Crystal & Space group & Case & measured & Method & Remark & Result \\
\hline
Ba1 N2 & C2/c & [100] axis strained uniaxially by -1.2% & - & PBEsol & - & density of states within about 0.2 eV of the Fermi level 0.472 states/eV per atom; energy relative to the unstrained cell 0.405 meV/atom; uniaxial stress, positive in tension -0.583 GPa \\
Al1 Ge1 O8 Si1 Ta1 & I-4m2 & - & - & GLLB-SC & - & hole mass (harmonic mean over directions) 1.618 m_e \\
2H-SiGe & - & - & - & r2SCAN+rVV10 & doubtful: it includes the strain energy of another functional's geometry & energy of formation 0.04 eV per atom \\
GeHfO4 & P63mc & - & - & PBE & - & calculated band gap 4.49 eV \\
B1 N1 & P-6m2 & - & B1 N1 (F-43m): volume = 5.91 Å³/atom (diffraction) & rev-vdW-DF2 & - & volume 8.8 Å³ per atom \\
Hf1 S4 Sn1 & P-3m1 & - & - & LDA & - & mean electron mass 0.43 electron masses \\
As1 Ga1 Ti6 & P-6m2 & biaxial ε$_{∥}$ = -1%, (0001) plane & - & RPBE & - & calculated band gap 0.00 eV \\
O4 Ta1 Ti1 & Pmn2$_{1}$ & - & - & PBE & - & net moment 0.08 μB per atom \\
Mo1 N2 Zr1 & P-6m2 & - & - & SCAN & - & volume 11.0 Å³ per atom \\
Co1 Mn3 Te4 & P-3m1 & - & - & PBE & not the ground state & density of states within about 0.2 eV of the Fermi level 0.783 states/eV per atom; spin polarisation near the Fermi level -23.73 %; largest spin moment on one atom 3.618 μB \\
Ga3B2As5 & R3m & - & - & PBE & doubtful: it includes the strain energy of another functional's geometry & energy of formation -0.01 eV per atom \\
F3 Lu1 & Pm-3m & with the lattice vectors of ScF$_{3}$ & unstrained F3 Lu1 (Pnma): electronic permittivity = 2.529 (along a, 295 K, polarized infrared reflectance), refractive index = 1.525 (at 589 nm, only one index listed) & PBE & - & lowest optical phonon at the zone centre (negative if imaginary) -72.00 cm⁻¹; mean electronic relative permittivity 2.013; long-wavelength refractive index (mean over directions) 1.419; birefringence (extraordinary less ordinary index) 0.000 \\